First-principles data

crystal & symmetry & system & method & remark & result & experiment \\
\hline
GaAlP$_{2}$ & R3m, #160 & - & GFN1-xTB (tight binding) & - & average volume per atom 21.9 Å^3/atom & - \\
Cd$_{2}$SeTe & R3m, #160 & - & DFT-PBEsol & - & crystallographic density D$_{x}$ 5.748 g/cm³; average nearest-neighbor distance 2.696 Å; length of lattice vector a 4.452 Å; lattice parameter c 87.12 Å; mean distance d$_{avg}$ of the 4 nearest atoms from the Cd site 2.727 Å & - \\
CdZnSSe & P3m1, #156 & at 4 gigapascals & DFT-PBEsol & - & calculated bandgap 0.67 eV & Cd0.5Zn0.5S0.5Se0.5 (wurtzite, P63mc): band gap 2.45 eV (film, 300 K, optical transmission) \\
Ni$_{2}$H & R-3m, #166 & ferromagnetic & DFT (LDA) & doubtful & density of states within about 0.4 eV of the Fermi energy 0.966 states/eV per atom; spin polarisation near the Fermi level -15.71 % & - \\